DFT results

With HSE06, we obtain for LaCo4B in P6/mmm (remark: doubtful: it relaxed to a cell whose proportions differ from the given one's by over 8%) an electronic density of states near the Fermi level (within about 0.4 eV) of 0.372 states/eV per atom, an electron spin polarization in an energy window around EF of -8.31 % and a maximum atom-resolved spin moment of 2.138 Bohr magnetons.

Calculations on SrYIr4 in F-43m with PBEsol yield an electronic density of states near the Fermi level (within about 0.4 eV) of 0.777 states/eV per atom.

With SevenNet-0 (machine-learned potential), we obtain for NbCoGe in F-43m a lowest zone-centre optic mode frequency (negative when imaginary) of 148.8 cm^-1.

In experiments on undoped La2MoO6 (I-42m), the band gap is 3.65 eV (powder, absorption edge from reflection spectrum). With HSE06, we obtain for Cr substituting for Mo in La2MoO6 in P21/c (1 in 4) (remark: doubtful) a calculated maximum bandgap in the neighbourhood of the Fermi energy of 2.369 eV.

Calculations on InGaS2 in P21/m with PET-OMAD-S (machine-learned potential) yield a bulk modulus of 15 GPa.

With PBEsol, we obtain for a film, in (001) orientation, of WMoIrAg (thickness: approx. 10 Å, indexing: ordered cell, substitution: Ta for outermost Mo) an electronic density of states near the Fermi level (within about 0.2 eV) of 0.666 states/eV per atom.

With rMS-RPBEl, we obtain for As substituting for Se (next to 1 Hf and 2 Ti) in a sheet of Hf2Ti2VSe10 (5% As) an electronic density of states near the Fermi level (within about 0.4 eV) of 0.269 states/eV per atom.

Calculations on Sr2CaZn9 in C2/m with SevenNet-l3i5 (machine-learned potential) (remark: without LO-TO splitting) yield a top zone-centre optical mode of 170 cm^-1.

Calculations on Hf3Rh2NiGa3 in P31m with vdW-DF3-opt1 yield an electronic density of states near the Fermi level (within about 0.4 eV) of 0.504 states/eV per atom.

Calculations on a neutral Ti vacancy defect (site 3 of 4) in Ti4Cu3Al in P4mm (32 atoms per supercell, pure elements as reference) with r²SCAN+D3(BJ)-ATM yield a formation enthalpy of 2.99 eV.

Calculations on Sc3Si in Pnma with MGGAC yield an electronic density of states near the Fermi level (within about 0.4 eV) of 0.969 states/eV per atom.

With HSE06+D3(BJ), we obtain for a nanosheet of Sb3AsS6 in Pmc21 (thickness 1 layer) (remark: doubtful) an ionisation energy of 6.05 eV.